Computed values

Formula & Space group & Method & Remark & Mean atomic volume [Å³ per atom] & lab value \\
\hline
orthorhombic ordered Ti₀.₇₅Zr₀.₂₅O₂ & Amm2, #38 & PBEsol & - & 10.8 & - \\
ferroelectric LiNbO3 & R3c & PBEsol & - & 10.5 & volume 10.62 Å³/atom (293 K, diffraction) \\
rhombohedral ordered Sn₀.₂₅Si₀.₂₅Ge₀.₅ & R3m, #160 & MACE-MPA-0 (machine-learned potential) & - & 25.3 & - \\
orthorhombic ordered Sc₀.₅Al₀.₅N & Pmmn, #59 & MACE-MPA-0+D3(BJ) (machine-learned potential) & - & 9.8 & - \\
rhombohedral AlScO₃ & R32, #155 & PBEsol & - & 10.1 & AlScO3 (Pnma): volume 9.30 Å³/atom (diffraction) \\
cubic Y₄NiPt₃Sb₄ & P-43m, #215 & r2SCAN+rVV10 & - & 22.9 & - \\
trigonal ordered In₀.₅Ga₀.₅As & P3m1, #156 & LDA & - & 24.8 & - \\
monoclinic ordered Zn₀.₃₇₅Cd₀.₆₂₅S₀.₅Se₀.₂₅Te₀.₂₅ & Cm, #8 & Stillinger-Weber (force field) & - & 25.7 & - \\
rhombohedral Sr₂OS & R-3m, #166 & PET-MAD-S 1.6+D3(BJ) (machine-learned potential) & - & 21.6 & - \\
rhombohedral BeSnAs₂ & R3m, #160 & LDA & - & 21.5 & - \\
SnGeSiN4 & Cc & PET-OMAD-S (machine-learned potential) & - & 11.9 & - \\
orthorhombic PtGa₄ & Ccce, #68 & PET-OMat-S (machine-learned potential) & doubtful: it relaxed to a cell whose proportions differ from the given one's by over 8% & 19.2 & - \\
Ba2N & R-3m & PET-OMat-S (machine-learned potential) & - & 35.8 & volume 35.03 Å³/atom (293 K, diffraction) \\
monoclinic gallium oxide & - & r2SCAN & - & 10.5 & volume 10.44 Å³/atom (273 K, diffraction) \\
Cd4S3Te & Pmm2 & r2SCAN & - & 27.6 & - \\
rhombohedral YInAl₂O₆ & R3, #146 & SevenNet-l3i5+D3(BJ) (machine-learned potential) & - & 11.0 & - \\
wurtzite BeTe & P63mc & SevenNet-0 (machine-learned potential) & - & 22.8 & - \\
monoclinic MoW₂S₆ & Cm, #8 & PBE+D3(BJ) & - & 17.3 & - \\
PdAl2 & Fm-3m & r2SCAN & - & 17.1 & - \\
rhombohedral HfNb₂VC₄ & R3m, #160 & PBE & - & 11.0 & - \\
monoclinic ordered SnSi₁.₅Ge₁.₅C & Cm, #8 & PBE & - & 19.2 & - \\
zinc-blende AlAs & F-43m & PET-OMat-S+D3(BJ) (machine-learned potential) & - & 22.8 & volume 22.67 Å³/atom (diffraction) \\
monoclinic ordered In₀.₅Al₀.₂₅Ga₀.₂₅As₀.₇₅Sb₀.₂₅ & Pm, #6 & MACE-MPA-0 (machine-learned potential) & - & 28.0 & - \\
Ti2TaNbSi8 & Pm & PBEsol & - & 14.3 & - \\